First-principles data

BaCu5Sb3 in Cmcm by DFT (r2SCAN) → ΔE_f -0.3 eV/atom
orthorhombic Ag₂SO₄ in Fddd by DFT (r2SCAN) → average volume per atom 14 Å³/atom [measured: volume 13.40 Å³/atom (diffraction)]
LiErS2 in P-3m1 by rev-vdW-DF2 → density 4.97 g/cc, formation energy ΔE_cp relative to the most competing phases 51 meV per atom
CoRuSb4 in C2/m by DFT (r2SCAN) → average volume per atom 21 Å³/atom
ordered LiBr₀.₂Cl₀.₈ in Cmcm by DFT-PBE → average volume per atom 21 Å³/atom
Mn₂KRbP₂ in P4mm by DFT (r2SCAN) → average volume per atom 24 Å³/atom
Fe₂CoO₄ in Imma by r²SCAN+U → net spin moment 0.4 Bohr magnetons per atom [measured: Fe2CoO4 (spinel, Fd-3m): saturation moment per atom 0.529 μB]
ZrMnSr₂O₆ in R-3 by DFT (r2SCAN) → calculated smallest direct gap 2.47 eV
VPS₃ in P-31m by r²SCAN+rVV10 → net spin moment 0.0 Bohr magnetons per atom
L12 TaRh3 in Pm-3m by DFT-PBE → average volume per atom 15 Å³/atom [measured: volume 14.38 Å³/atom (diffraction)]
NiMg₂NF₃ in P4/mmm by r²SCAN+rVV10 → net spin moment 0.0 Bohr magnetons per atom
AgLu₂ in I4/mmm by DFT (r2SCAN) → density 10.26 g/cc, formation energy ΔE_cp relative to the most competing phases 43 meV per atom, atomisation energy per atom 4.01 eV/atom, electronic DOS g(E_F) 0.65 per eV per atom
EuCO3 in Pnma by DFT (r2SCAN) → ΔE_f -2.4 eV/atom
Tl2PdBr4 in P4/mmm by r²SCAN+rVV10 → ΔE_f -0.7 eV/atom
CuMg₂As₂ in P3m1 by DFT-PBEsol → average volume per atom 19 Å³/atom
PdNi in I4₁/amd by DFT-PBE → ΔE_f 0.0 eV/atom
HgYBr₃ in P-3, gap: HSE06, wavelength: 589, thickness: 500 by r²SCAN+rVV10 → calculated Kane energy E_P of the lowest direct interband transition 0.04 eV
AgCs₃I₄ in I-43m by r²SCAN+rVV10 → density 4.72 g/cc, atomisation energy per atom 2.80 eV/atom
Co₂WNbTa₂ in Fmm2 by DFT (r2SCAN) → ΔE_f -0.1 eV/atom
GaIn₂Os in P4₂/mnm by DFT-PBE → density 9.34 g/cc, formation energy ΔE_cp relative to the most competing phases 22 meV per atom, atomisation energy per atom 3.98 eV/atom
BeLi₂SiO₄ in I-4 by hybrid DFT (HSE06) → calculated band gap 8.2 eV
TlMn₂AsTe in Cmcm by DFT (r2SCAN) → ΔE_f -0.4 eV/atom
ScHf3Ni2 in Fmm2 by DFT-PBE → compression modulus 116 GPa
FeMgCaF₆ in P312 by DFT (r2SCAN) → calculated band gap 1.3 eV